DFT results

Gd3AlGe (space group Pm-3m, No. 221)
functional: revPBE
largest spin moment on one atom: 7.254 μB

Ca2GeO4 (space group P63mc)
functional: MACE-MPA-0 (machine-learned potential)
energy relative to the P21/c structure: 266.7 meV/atom

La2YAlO6 (space group P4/mmm)
functional: r2SCAN
volume: 13.4 Å³/atom

Nb5V2C3N4 (space group Imm2, No. 44), +2.4% biaxial strain in the (001) plane, other dimensions held
functional: PET-OMAD-S (machine-learned potential)
energy relative to the unstrained cell: 23.30 meV/atom
mean in-plane stress, positive in tension: 14.34 GPa

β-GaAlO3 (space group C2/m), +3% uniaxial strain along [010]
functional: PBE
computed band gap: 2.99 eV
expt.: GaAlO3 (alloy, R-3c): band gap 6.45 eV (film, XPS energy-loss onset)

α-B, -0.75% uniaxial strain along [1-100]
functional: CHGNet 0.3.0 (machine-learned potential)
volume: 7.3 Å³/atom
expt.: unstrained B (R-3m): volume 7.32 Å³/atom (diffraction)

InN (space group P-6m2, No. 187), started as P-6m2
functional: LDA
energy of formation: 0.19 eV/atom
expt.: InN (P63mc): formation enthalpy -4.8 kcal/mol (298 K)

columbite TiO2, -1.5% biaxial strain in the (010) plane
functional: PBE
hole mass (harmonic mean over directions): 1.187 m_e
energy relative to the unstrained cell: 5.464 meV/atom
mean in-plane stress, positive in tension: -5.316 GPa
expt.: unstrained TiO2 (anatase, I41/amd): hole mass 0.8 m_e

ScInAl2N4 (space group P4/mmm)
functional: PET-OMat-S+D3(BJ) (machine-learned potential)
elastic constant C44: 171.1 GPa
Poisson's ratio (Hill average): 0.215
longitudinal speed of sound in a polycrystal: 8.651 km/s
transverse speed of sound in a polycrystal: 5.215 km/s
elastic Debye temperature: 787.7 K

SnSb2O6 (space group R3, No. 146), R3 order with 50% unlike pairs
functional: PBEsol0
computed band gap: 3.03 eV

Sr2MgBiO6 (space group Fm-3m)
functional: PBE
energy of formation: -1.92 eV/atom

zinc-blende GaN (space group F-43m, No. 216)
functional: LAK
remark: without LO-TO splitting
top optical phonon: 493 cm-1
expt.: highest zone-centre phonon 552 cm⁻¹

Hf4Co7Ge6 (space group Im-3m, No. 229)
functional: LDA
density of states within about 0.4 eV of the Fermi level: 0.462 states/eV per atom

NaMgAs (space group P4/nmm), +2.4% biaxial strain in the (001) plane, other dimensions held
functional: SevenNet-0+D3(BJ) (machine-learned potential)
energy relative to the unstrained cell: 5.858 meV/atom
mean in-plane stress, positive in tension: 1.693 GPa

FeYAsS (space group P4/nmm, No. 129), spins ferromagnetic
functional: PBE
density of states within about 0.4 eV of the Fermi level: 0.598 states/eV per atom
spin polarisation near the Fermi level: -53.13 %
largest spin moment on one atom: 1.869 μB

BaCaHfZrO6 (space group F-43m)
functional: PBEsol
energy of formation: -3.38 eV/atom

BiGe2SbS5, sheet, +2.25% biaxial strain in its plane
functional: GLLB-SC
computed band gap: 0.97 eV

ZnWO4 (space group F-43m, No. 216), on the lattice of ZnTeO4
functional: MACE-MPA-0+D3(BJ) (machine-learned potential)
longitudinal speed of sound in a polycrystal: 4.612 km/s
transverse speed of sound in a polycrystal: 1.784 km/s
elastic Debye temperature: 199.0 K

Rb4GaTaF12 (space group P-3m1, No. 164)
functional: PBEsol
remark: doubtful: the result may have an error that comes from the set-up or the analysis
hole mass (harmonic mean over directions): 7.008 m_e

MnFeCo6 (space group P4/mmm, No. 123), +1.6% biaxial strain in the (110) plane
functional: SevenNet-0 (machine-learned potential)
volume: 11.2 Å³/atom

IrRuNi2Si4 (space group Pm, No. 6)
functional: SevenNet-0 (machine-learned potential)
bulk modulus: 190 GPa

Hf2SSe3 (space group P3m1), -1.5% biaxial strain in the (0001) plane, other dimensions held
functional: MACE-MPA-0+D3(BJ) (machine-learned potential)
energy relative to the unstrained cell: 4.794 meV/atom
mean in-plane stress, positive in tension: -2.278 GPa

NaPCrO4 (space group R-3, No. 148)
functional: r2SCAN
largest spin moment on one atom: 3.760 μB

ordered Hf0.5Zr0.5O2 (space group Pc, No. 7), -1% biaxial strain in the (001) plane
functional: HSE06@PBE
computed band gap: 6.00 eV

Na2S (space group Fm-3m, No. 225)
functional: PBE+D3(BJ)
lowest optical phonon at the zone centre (negative if imaginary): 198.0 cm⁻¹

rock-salt NaBr (space group Fm-3m, No. 225), -1.5% biaxial strain in the (111) plane
functional: PBE
remark: without LO-TO splitting
top optical phonon: 135 cm-1
expt.: NaBr (Fm-3m): highest zone-centre phonon 135 cm⁻¹ (film, far-infrared transmission)

TaVS2Se2 (space group P3m1, No. 156)
functional: PBE+D3(BJ)
energy of formation: -0.91 eV/atom

Nb3Mo2CN4 (space group Amm2, No. 38), +0.75% biaxial strain in the (001) plane
functional: PBE
density of states within about 0.2 eV of the Fermi level: 0.218 states/eV per atom
energy relative to the unstrained cell: 2.654 meV/atom
mean in-plane stress, positive in tension: 5.497 GPa

Ag3Bi (space group Pm-3m, No. 221)
functional: WC
remark: without LO-TO splitting
top optical phonon: 140 cm-1

WMoS4 (space group P-6m2)
functional: GFN1-xTB (tight binding)
remark: doubtful: it relaxed to a cell whose proportions differ from the given one's by over 8%
volume: 17.3 Å³/atom

LiCuO (space group I4/mmm, No. 139)
functional: PBEsol+D3(BJ)
volume: 10.8 Å³/atom
expt.: volume 11.50 Å³/atom (diffraction)

B1 LiBr, at 6 GPa
functional: GW (G₀W₀@PBE)
computed band gap: 7.75 eV
expt.: LiBr (Fm-3m) at ambient pressure: band gap 7.9 eV